DFT results

| Crystal | Symmetry | System | Theory | Result | measured |
|---|---|---|---|---|---|
| orthorhombic PtNbGe | Pnma, No. 62 | (010) slab, t$_{film}$ = 9.8 Å | HSE06 | calculated E$_{gap}$ 0.00 eV | bulk PtNbGe (Pnma): band gap 0 eV (metallic, no gap) |
| rhombohedral ordered In$_{0.25}$Al$_{0.75}$P | R3m, No. 160 | titanium substitutional on indium, site fraction 1/4 | r2SCAN | substitution energy -0.30 eV | - |
| tetragonal Pd$_{2}$LuSi$_{2}$ | I4/mmm, No. 139 | gold substitutional on palladium, site fraction 1/10 | r2SCAN | density of electronic states g(E) within roughly 0.4 eV on either side of the Fermi level 0.425 states/eV per atom | - |
| Mn2TiSe4 | P-1 | - | MS-PBEl | density of electronic states g(E) within roughly 0.4 eV on either side of the Fermi level 0.369 states/eV per atom; electron spin polarization in an energy window around E$_{F}$ 70.57 %; max. atomic spin moment m$_{s}$ 4.262 μ_B | - |